| formula | space group | case | theory | volume per atom [Å³ per atom] | observed |
|---|---|---|---|---|---|
| AlBiO3 | R3m | uniaxial [11-20] strain of -0.75% | DFT (PBE) | 11.5 | - |
| SnCdAs2 | P-4m2 | - | PET-OMat-S (machine-learned potential) | 29.6 | - |
| SnTiBa2O6 | P4mm | biaxial ε∥ = +1%, (001) plane | PET-OMAD-S (machine-learned potential) | 13.6 | - |
| tetragonal LaOBiS2 | - | uniaxial [110] strain of +1.5% | vdW-DF-cx | 22.9 | - |
| PdCs2F6 | Fm-3m | - | PET-OMAD-S (machine-learned potential) | 20.1 | volume = 20.25 Å³/atom (diffraction) |
| B6Sb | R-3m | - | PBE+D3 | 10.5 | - |
| Cu3Co3Mg2C2 | P-4m2 | - | PET-OMat-S (machine-learned potential) | 11.4 | - |
| HfZrSiGe | Pmm2 | - | PET-OMat-S (machine-learned potential) | 18.6 | - |
| Si2VMo2N5 | R3m | -0.75% uniaxial strain along [0001] | PET-OMAD-S (machine-learned potential) | 8.7 | - |
| In3Mg3Si2 | Pm | biaxial ε∥ = -3.6%, (001) plane | PET-MAD-S 1.6 (machine-learned potential) | 21.5 | - |
| V2ZrHfSi4 | Pmmm | - | DFT (PBEsol) | 14.9 | - |
| PtCo2Fe2 | R3m | - | DFT (r2SCAN) | 12.5 | - |
| Mg3SbBi | P3m1 | biaxial ε∥ = -1.6%, (0001) plane | MACE-MPA-0 (machine-learned potential) | 27.4 | - |
| GaScN2 | R-3m | - | DFT (PBE) | 10.6 | - |
| BiTiSr2O6 | P4/mmm | - | SevenNet-0 (machine-learned potential) | 14.5 | - |
| antiperovskite CdCNi3 | - | - | PET-OMat-S (machine-learned potential) | 11.5 | - |
| Ni5CoFe2 | Pmmm | biaxial ε∥ = -2.4%, (100) plane | DFT (PBEsol) | 10.4 | - |
| bcc In | - | uniaxial [111] strain of -2% | DFT (PBEsol) | 25.9 | unstrained In (I4/mmm): volume = 25.49 Å³/atom (diffraction) |
| Nb2O5 | I4/mmm | - | PET-MAD-S 1.6 (machine-learned potential) | 18.8 | Nb2O5 (C2/c): volume = 11.91 Å³/atom (diffraction) |
| VMnN2 | R-3m | uniaxial [11-20] strain of -3% | DFT (PBE) | 8.6 | - |
| Ni3Nb | I4/mmm | at 6 GPa | PET-OMat-S (machine-learned potential) | 12.1 | Ni3Nb (I4/mmm) at ambient pressure: volume = 12.14 Å³/atom (diffraction) |
| Al2GaInO6 | Cm | biaxial ε∥ = +3%, (010) plane | DFT (PBEsol) | 11.3 | - |
| HfTiN | Pm | - | PET-OMat-S (machine-learned potential) | 14.0 | - |
| Nb2LiKO6 | R3 | - | DFT (PBE) | 13.1 | - |
| Pb5STe4 | I4/mmm | biaxial ε∥ = +2%, (001) plane | MACE-MPA-0 (machine-learned potential) | 35.1 | - |
| Li3AuB4C4 | P2/m | - | MACE-MPA-0 (machine-learned potential) | 8.6 | - |
| GeSi5C5Sn | Cm | - | PET-MAD-S 1.6 (machine-learned potential) | 12.6 | - |
| AlGaAs2 | Cm | - | MACE-MPA-0 (machine-learned potential) | 23.6 | - |
| Hg3CuS4 | Pmm2 | biaxial ε∥ = +2%, (010) plane | PET-OMAD-S (machine-learned potential) | 23.2 | - |
| HgMg3S3Se | P3m1 | - | DFT (PBEsol) | 24.1 | - |
| CrI2 | P21 | uniaxial [100] strain of -1% | PBE+D3(BJ) | 31.3 | unstrained CrI2 (Cmc21): volume = 33.43 Å³/atom (diffraction) |
| SnSiGe2 | Pm | - | GFN1-xTB (tight binding) | 25.2 | - |